With PET-MAD-S 1.6 (machine-learned potential), we obtain for RuPd$_{3}$Ge$_{4}$ (Pm) (+1% equibiaxial strain in (001)) a volume of 16 Å³/atom. Calculations on InGeP (R3m) with r2SCAN (remark: doubtful) yield a volume of 23 Å³/atom. With PBEsol, we obtain for CsRbAg2Br6 (P4/mmm) (P4/mmm order with 67% unlike pairs) a volume of 30 Å³/atom. Calculations on Sc$_{3}$GaO (Pmmm) with MACE-MPA-0 (machine-learned potential) yield a volume of 17 Å³/atom. Calculations on Ag$_{2}$VGaO$_{4}$ (C2/m) with MACE-MPA-0 (machine-learned potential) yield a volume of 13 Å³/atom. With r²SCAN+D3(BJ)-ATM, we obtain for C$_{6}$H$_{11}$NSe$_{5}$ (P1) a volume of 13 Å³/atom. Calculations on YLuCu$_{4}$O$_{8}$ (I-4) with r2SCAN yield a volume of 11 Å³/atom. Calculations on Ca$_{2}$HfTiO$_{6}$ (P4/mbm) with optB88-vdW yield a volume of 12 Å³/atom. Calculations on C5H4N2Se2 (P21/m) (-1% biaxial strain in the (010) plane) with PET-MAD-S 1.6+D3(BJ) (machine-learned potential) yield a volume of 12 Å³/atom. With LDA, we obtain for Ti3AuIn2 (P4/mmm) a volume of 17 Å³/atom. Calculations on LaPtGeN (P4/nmm) with PET-OMat-S (machine-learned potential) yield a volume of 18 Å³/atom. Calculations on CoCu$_{5}$Pd$_{3}$ (Imm2) (P = 20 GPa) with CHGNet 0.3.0 (machine-learned potential) yield a volume of 12 Å³/atom. In the lab, W (Im-3m) shows a volume of 15.85 Å³/atom (298 K, diffraction). With GFN1-xTB (tight binding), we obtain for wolfram (W) (Cccm) a volume of 17 Å³/atom. Calculations on Ti$_{2}$MoGe$_{2}$ (P4/mbm) with HSE06 yield a volume of 15 Å³/atom. Calculations on Fe$_{3}$Co$_{4}$Si$_{2}$ (P-3m1) with PBEsol yield a volume of 11 Å³/atom. Calculations on indium tellurate (In$_{2}$TeO$_{6}$) (Cmce) with PBEsol yield a volume of 12 Å³/atom. With r2SCAN, we obtain for Si$_{2}$CGe (Cm) (-0.75% equibiaxial strain in (001)) a volume of 15 Å³/atom. Calculations on Cu$_{3}$InSb$_{2}$ (Cmcm) with PET-OMAD-S (machine-learned potential) yield a volume of 19 Å³/atom. With r2SCAN, we obtain for HfZrTaO$_{6}$ (Cmcm) a volume of 11 Å³/atom. Calculations on SnSb$_{4}$Te$_{7}$ (P-3m1) with vdW-DF2 yield a volume of 38 Å³/atom. With PET-OMat-S (machine-learned potential), we obtain for CaCoNiGe$_{2}$ (I-4m2) (-1% equibiaxial strain in (001)) a volume of 16 Å³/atom. With PBEsol, we obtain for HfTi2Fe3Ir3Ga3 (Imm2) a volume of 13 Å³/atom. Calculations on Ba$_{2}$Cu$_{2}$Cd$_{2}$O$_{5}$ (C2/m) with SevenNet-0 (machine-learned potential) yield a volume of 16 Å³/atom. As measured, C2N4O4S3 (C2/c) at ambient pressure has a volume of 15.61 Å³/atom (293 K, diffraction). Calculations on C$_{2}$N$_{4}$O$_{4}$S$_{3}$ (C2/c) (P = 3 GPa) with rVV10 yield a volume of 13 Å³/atom.